{"compound": "columbite titanium(IV) oxide", "method": "a learned potential, on slabs that it relaxed and DFT didn't", "area-weighted surface energy of the Wulff shape (MLIP-relaxed slabs, no DFT relaxation) [J/m^2]": 1.32, "area fraction of the dominant facet family in the Wulff shape (MLIP-relaxed slabs, no DFT relaxation) [%]": 50, "equilibrium crystal shape (ECS) flatness (slabs relaxed by ML potential, not DFT)": 1.07, "equilibrium morphology elongation (slabs optimised with an ML potential, not with DFT)": 1.07, "equilibrium morphology sphericity (slabs optimised by ML potential, not by DFT)": 0.95}
{"compound": "ReW₂Ba₂TlO₁₂", "space_group": "C2/c", "method": "r²SCAN", "ΔH_f [eV atom⁻¹]": -2.46}
{"compound": "Rb2Y3BO4N2", "space_group": "R-3m", "method": "an estimate of Ce³⁺'s light (r²SCAN+U ΔSCF and a learned potential's force constants)", "estimated Ce³⁺ Stokes shift [eV]": 0.33, "estimated FWHM of each of the two Ce³⁺ emission bands at 300 K [meV]": 246}
{"compound": "ZrScSi₃Cl(010) surface", "space_group": "Cmcm", "method": "r²SCAN", "vacuum work function [eV]": 3.54}
{"compound": "SnTi₃Pb₂SrBa₅O₁₈", "space_group": "P1", "method": "r²SCAN", "ΔH_f [eV atom⁻¹]": -2.73}
{"compound": "ThPb₂O₄", "space_group": "R3̄m", "method": "r²SCAN+U", "density ρ [g/cc]": 8.78}
{"compound": "SnOs₄Ti₂Si", "space_group": "P4/mmm", "method": "r²SCAN", "shear modulus μ [GPa]": 144, "modulus of elasticity [GPa]": 368}
{"compound": "SnIn₂CdP₄", "space_group": "I4̄2m", "method": "r²SCAN+rVV10", "bulk modulus [GPa]": 69}
{"compound": "PtScP", "space_group": "Pnma", "method": "r²SCAN", "mean atomic volume [A^3/atom]": 15.8}
{"compound": "MgCu₅Ba₆Li₅Ge₄Si₂S₂₄", "space_group": "P2", "method": "r²SCAN", "total magnetic moment per atom [Bohr magnetons per atom]": 0.00}
{"compound": "Zr₁₃N₁₄", "space_group": "C2/m", "method": "r²SCAN", "mean atomic volume [A^3/atom]": 13.2}
{"compound": "double perovskite barium zinc tungstate", "expt.": "volume 13.37 Å³/atom (diffraction)", "method": "r²SCAN+rVV10", "mean atomic volume [A^3/atom]": 13.3}
{"compound": "Y3Ge2Si", "space_group": "Cmcm", "system": "(010) surface", "method": "r²SCAN", "r2SCAN molecular adsorption energy of N₂ [eV]": -0.93}
{"compound": "BeTm₂O₄", "space_group": "Pnma", "system": "interstitial H atom", "method": "the study of a defect (r²SCAN, against HSE06's band edges)", "formation energy of the defect with the Fermi level at mid-gap, under growth conditions that favour it [eV]": 0.81}
{"compound": "CaBe2Ge2-type Ni₂SmAs₂", "method": "r²SCAN", "remark": "4f levels left out", "calculated energy band gap [eV]": 0.00}
{"compound": "Ca5Ge3O11", "space_group": "C2/m", "method": "r²SCAN", "depth of the hole polaron level [eV]": 2.73, "stabilisation energy of the self-trapped hole relative to the delocalised hole [eV]": 1.07}
{"compound": "Ni₈Th₃Ge₈(001) surface", "space_group": "I4/mmm", "method": "r²SCAN", "remark": "on (001), O next to Ge, H to Ni", "energy barrier for dissociating gaseous H₂O on the surface (r²SCAN) [eV]": 0.78, "ΔE‡_diss(H₂O*, r²SCAN) [eV]": 0.95, "r²SCAN transition state energy for dissociative chemisorption of H₂O [eV]": 0.78, "DFT-r2SCAN energy of side-by-side H₂O dissociation products [eV]": -0.18}
{"compound": "RbReO4", "space_group": "I41/a", "method": "r²SCAN", "total magnetic moment per atom [Bohr magnetons per atom]": 0.00}
{"compound": "AlGaSr₂Li₂N₄", "space_group": "P1̄", "method": "r²SCAN+U ΔSCF, scaled to measurement", "estimated position of the lowest-energy 4f–5d absorption of trivalent cerium [eV]": 1.78}
{"compound": "Ta₈Cs₈Si₈TeS₃₉", "space_group": "P1", "method": "HSEsol", "ΔH_f [eV atom⁻¹]": -1.11}
{"compound": "MgLa₂O₄", "space_group": "Pbam", "method": "HSE", "calculated smallest valence-to-conduction band separation at the same k-point [eV]": 3.97, "density ρ [g/cc]": 5.99, "energy above the convex hull of competing phases [meV/atom]": 202}
{"compound": "CoMnAs", "space_group": "Pnma", "method": "r²SCAN", "calculated energy band gap [eV]": 0.00}
{"compound": "Sn₂Pd₂Ir₂Hf₄SbAs(100) surface", "space_group": "C2", "method": "r²SCAN", "remark": "may be polar", "surface energy γ [J/m^2]": 1.92}
{"compound": "Ca4YTe5", "space_group": "I4/mmm", "method": "r²SCAN+rVV10", "mean atomic volume [A^3/atom]": 31.1}
{"compound": "Sn₁₅AcLaBa₁₅O₄₈", "space_group": "R3", "method": "B3LYP", "density ρ [g/cc]": 6.95, "energy above the convex hull of competing phases [meV/atom]": 32}
{"compound": "IrGd₄Te₃", "space_group": "R3̄m", "method": "r²SCAN+rVV10", "bulk modulus [GPa]": 63}
{"compound": "zincblende beryllium monoxide", "system": "ion: O, by: vacancy, directions: 3", "method": "r²SCAN (on a learned potential's structures, which DFT didn't relax again where its forces were small, with any size correction from that potential's own relaxations)", "3D O vacancy migration barrier [eV]": 2.44}
{"compound": "Li3Cu3P2Se8", "space_group": "I-43m", "method": "HSE", "calculated smallest valence-to-conduction band separation at the same k-point [eV]": 0.59}
{"compound": "Al₂Rh(331) surface", "space_group": "Fm3̄m", "method": "r²SCAN", "vacuum work function [eV]": 4.39}
{"compound": "In₄Ga₄Te₃O₂₆As₂", "space_group": "R3̄", "method": "r²SCAN+rVV10", "ΔH_f [eV atom⁻¹]": -1.53}
{"compound": "Cu₂NaSi₂(103) surface", "space_group": "I4/mmm", "method": "r²SCAN", "surface energy γ [J/m^2]": 0.81}
{"compound": "hexagonal diamond elemental silicon", "space_group": "P6₃/mmc", "method": "a search for surface states (r²SCAN)", "remark": "may differ on a face or cut of like energy", "calculated total in-gap energy width of surface states [eV]": 0.60}